Calculations on tetragonal Sr$_5$Au$_2$O$_8$ (I4/mmm) (start: r²SCAN) with GW (G0W0 from r2SCAN) yield a calculated band gap of 3.39 eV.

Calculations on rhombohedral K2LiAlF6 (R-3m) with r2SCAN+rVV10 yield a calculated band gap of 8.66 eV.

With HSE06 hybrid DFT, we obtain for Co2Sn3Te3 (R-3) a calculated band gap of 0.83 eV.

With DD-r2SCANH with spin-orbit coupling, we obtain for orthorhombic Tl$_3$TaO$_4$ (Imm2) a calculated band gap of 3.70 eV.

With r2SCAN+rVV10, we obtain for PdHfS4 (P-3m1) a calculated band gap of 0.80 eV.

With r2SCAN meta-GGA, we obtain for Ba4Ti5P2O9 (P4/mmm) a calculated band gap of 0.00 eV.

Calculations on monoclinic Sr$_2$NbN$_3$ (C2/c) with HSE06 hybrid DFT yield a calculated band gap of 3.31 eV.

Experimentally, HfNCl (R-3m) has a band gap of 3.5 eV (β, indirect, approximate). Calculations on HfNCl (R-3m) with HSE06 hybrid DFT yield a calculated band gap of 3.20 eV.

Experiment gives InSb (F-43m) a band gap of 0.16 eV. Calculations on wurtzite InSb with HSE06+D3 yield a calculated band gap of 0.62 eV.

Calculations on orthorhombic PbBrCl (Pnma) with DD-r2SCANH with spin-orbit coupling yield a calculated band gap of 4.32 eV.

With HSE06 hybrid DFT, we obtain for rhombohedral ordered K$_{0.5}$Na$_{0.5}$OCN (R3m) a calculated band gap of 5.84 eV.

Experimentally, MnTe (P63/mmc) has a band gap of 1.3 eV (approximate). With HSE06 hybrid DFT, we obtain for alpha-MnTe a calculated band gap of 1.37 eV.

With r2SCAN meta-GGA, we obtain for rhombohedral NaBa$_3$S$_3$Cl (R3m) a calculated band gap of 2.64 eV.

Calculations on YBiNb2O8 (C2) with G0W0 with spin-orbit coupling yield a calculated band gap of 4.05 eV.

With HSE06 hybrid DFT, we obtain for trigonal Li$_2$SiF$_6$ (P$\bar{3}$m1) a calculated band gap of 9.12 eV.

With HSE06 hybrid DFT, we obtain for rhombohedral Tl$_3$In$_2$Cl$_7$ (R3) a calculated band gap of 3.43 eV.

Calculations on tetragonal Bi$_3$O$_2$SCl$_3$ (P4mm) (start: r²SCAN) with GW (G0W0 from r2SCAN) yield a calculated band gap of 1.76 eV.

With r2SCAN meta-GGA, we obtain for monoclinic Tl$_2$ZrSnS$_4$ (C2/c) a calculated band gap of 1.09 eV.

With HSE06 hybrid DFT, we obtain for trigonal SrGaGeH (P3m1) a calculated band gap of 1.04 eV.

With HSE06 hybrid DFT, we obtain for triclinic AgHCO$_3$ (P$\bar{1}$) a calculated band gap of 3.33 eV.

Calculations on orthorhombic TaSb (Pnma) with r2SCAN meta-GGA yield a calculated band gap of 0.00 eV.

Calculations on orthorhombic Au2CsNaTe2 (Ibam) with HSE06 hybrid DFT yield a calculated band gap of 2.40 eV.

Experimentally, BeS (F-43m) has a band gap of 5.5 eV. Calculations on zinc-blende BeS (F-43m) with HSE06 hybrid DFT yield a calculated band gap of 4.07 eV.

In the lab, PbV2O6 (Pnma) shows a band gap of 2.6 eV. Calculations on rhombohedral PbV$_2$O$_6$ (R3m) with HSE06 hybrid DFT yield a calculated band gap of 2.94 eV.

Calculations on monoclinic WO$_2$Br$_2$ (Cc) with HSE06 hybrid DFT yield a calculated band gap of 2.07 eV.

With HSE06 hybrid DFT, we obtain for orthorhombic Sr$_2$CdSb$_2$ (Cmc2$_1$) a calculated band gap of 1.25 eV.

With an optimally tuned hybrid with spin-orbit coupling, we obtain for tetragonal ZnInAlS$_4$ (I$\bar{4}$) a calculated band gap of 3.96 eV.

With r2SCAN+rVV10, we obtain for monoclinic CsLiO (P2$_1$/c) a calculated band gap of 3.23 eV.

Calculations on triclinic BaBeAlI$_7$ (P1) with HSE06 hybrid DFT yield a calculated band gap of 4.04 eV.

Calculations on tetragonal Pb$_2$HgBr$_2$F$_2$ (I4/mmm) with HSE06+D3 yield a calculated band gap of 2.43 eV.

Calculations on orthorhombic GaSeBr (Pmn2$_1$) with HSE06+D3 yield a calculated band gap of 3.32 eV.

With HSE06 hybrid DFT, we obtain for Ga2SnGeO2(BO3)2 (P21/m) a calculated band gap of 4.01 eV.